Compound; Symmetry; System; Functional; Remark; Result; experiment
InBNAs; R3m; on the lattice of InBNP; DFT (PBEsol); -; "G_Hill 65.98 GPa; Hill Young's modulus E_H 174.8 GPa; elastic stiffness constant C11 280.1 GPa; elastic stiffness constant C12 104.0 GPa; elastic stiffness constant C13 91.18 GPa; elastic stiffness constant C33 373.6 GPa"; -
N2 Nb1 Ti1; P4/mmm; +2% biaxial strain parallel to (100); MACE-MPA-0 (machine-learned potential); -; volume per atom 10.5 Å^3/atom; -
Al2 Ga1 In1 O6; Cm; -0.5% biaxial strain parallel to (001); DFT-LDA; -; "maximum distance from O to its first-shell neighbors 2.079 Å; strain component in the direction normal to (001) 0.468 %"; -
Al4 Ga1 P4 Sb1; Cm; -1.5% biaxial strain parallel to (001); HSE06@PBE; -; theoretical E_g 1.18 eV; -
tetragonal SiS2; I-42d; +1.5% biaxial strain in the (001) plane, other dimensions held; DFT-LDA; -; "average nearest-neighbor distance ⟨d_NN⟩ 2.136 Å; shortest S–neighbor distance in the first coordination shell 2.136 Å; maximum distance from S to its first-shell neighbors 2.136 Å"; -
C3 Si2 Sn1; P3m1; -; r2SCAN meta-GGA; doubtful: it includes the strain energy of another functional's geometry; E_f 0.57 eV/atom; -
Cr1 N6 Nb4 Ta1; P3m1; -; MACE-MPA-0 (machine-learned potential); -; volume per atom 10.6 Å^3/atom; -
ordered Mg₀.₅Zn₀.₅Se; P6₃mc; -; PBEsol+D3(BJ); -; "elastic stiffness constant C13 40.39 GPa; elastic stiffness constant C33 95.04 GPa; elastic stiffness constant C44 13.11 GPa"; -
Al2 Ru1; I4/mmm; -; SevenNet-0 (machine-learned potential); -; volume per atom 14.1 Å^3/atom; -
Ca1 O2 Zn1; P3m1; -; MACE-MPA-0 (machine-learned potential); -; "G_Hill 21.97 GPa; Hill Young's modulus E_H 60.84 GPa; elastic stiffness constant C11 125.0 GPa; elastic stiffness constant C12 76.94 GPa; elastic stiffness constant C13 74.25 GPa; elastic stiffness constant C33 98.19 GPa"; -
GeSe; -; sheet, +2.4% uniaxial strain along a shortest lattice vector; WC; -; CBM depth below vacuum 3.61 eV; -
cinnabar mercury(II) telluride; -; under 2 GPa pressure; WC; -; volume per atom 28.3 Å^3/atom; HgTe (F-43m) at ambient pressure: volume = 34.01 Å³/atom (diffraction)
Al1 Cu1 Ni1; I4mm; -2% biaxial strain parallel to (100); LDA (VWN); -; theoretical E_g 0.00 eV; -
Cu1 In2 O4; Fd-3m; -; rVV10; -; "density of states within about 0.4 eV of the Fermi energy 0.533 states/eV per atom; spin polarization near the Fermi level -69.90 %; largest local spin magnetic moment μ_spin 0.593 Bohr magnetons"; -
ordered AlSe₀.₂₅S₀.₇₅; P3m1; -; PBE+D3(BJ); -; volume per atom 22.1 Å^3/atom; -
MgBr2; -; sheet; DFT (PBEsol); -; VBM depth below vacuum 7.35 eV; -
ordered Ge₀.₅Si₀.₅P; P3m1; -; optB88-vdW; doubtful; directionally averaged hole effective mass (harmonic mean) 0.447 m_0; -
Co7 Si4; P-6m2; -; DFT (PBE); -; volume per atom 11.3 Å^3/atom; -
half-Heusler HfNiSi; -; -1.5% biaxial strain parallel to (001); PBE0; -; theoretical direct band gap 2.151 eV; -
HfZr2N3; P-3m1; -; WC; -; density of states within about 0.2 eV of the Fermi energy 0.302 states/eV per atom; -
Sn2CGe; R3m; -; revPBE; doubtful; mean carrier speed at the Fermi energy 4.497 10⁵ m/s; -
In2GaAlO6; R3; -; DFT (PBE); without LO-TO splitting; highest phonon wavenumber at q = 0 (without LO–TO splitting) 627 cm^-1; -
W2MoSi6; C222; -1% biaxial strain in the (001) plane; r²SCAN+rVV10; doubtful: so small a gap may close between the k-points; theoretical E_g 0.07 eV; -
Al2 As1 Bi1; P3m1; constrained to the Al₂AsSb lattice; PET-MAD-S 1.6 (machine-learned potential); -; "G_Hill 29.28 GPa; Hill Young's modulus E_H 76.35 GPa; elastic stiffness constant C11 103.5 GPa; elastic stiffness constant C12 48.03 GPa; elastic stiffness constant C13 36.61 GPa; elastic stiffness constant C33 135.2 GPa"; -
B1 Cr1 Ti1; P-62m; -; DFT (PBE); -; "density of states within about 0.2 eV of the Fermi energy 0.781 states/eV per atom; spin polarization near the Fermi level 47.71 %; largest local spin magnetic moment μ_spin 0.830 Bohr magnetons"; -
Cd1 Pb1 Se1 Te1; R3m; under 1.5 GPa pressure; HSE06 hybrid DFT; -; theoretical E_g 0.38 eV; -
ordered In₀.₇₅Ga₀.₂₅P; P3m1; ε_[1-100] = +1%, uniaxial; DFT-LDA; -; theoretical E_g 0.24 eV; In0.75Ga0.25P (P63mc): band gap = 1.6 eV (nanostructure, 10 K, photoluminescence assigned to band-to-band emission)
Al8 Co4 Hf1; I4/mmm; +4.5% (110) biaxial strain, out-of-plane dimension fixed; DFT (PBEsol); -; "density of states within about 0.4 eV of the Fermi energy 0.665 states/eV per atom; strain energy E_s 54.21 meV atom⁻¹; average in-plane stress (tensile positive) 13.00 GPa"; -
Sn2GeSi; P-4m2; -1% uniaxial strain along [110]; DFT (PBE); -; volume per atom 28.8 Å^3/atom; -
β-manganese(IV) oxide; -; ε_[110] = +2.25%, uniaxial; DFT (PBE); -; net spin moment 0.01 μB/atom; -
ordered Hf₀.₅Zr₀.₅O₂; P-4m2; -; vdW-DF-cx; -; volume per atom 11.1 Å^3/atom; -
NiAs-type platinum monobismuthide; P6₃/mmc; -; r2SCAN meta-GGA; -; "density of states within about 0.2 eV of the Fermi energy 0.442 states/eV per atom; mean carrier speed at the Fermi energy 9.580 10⁵ m/s"; -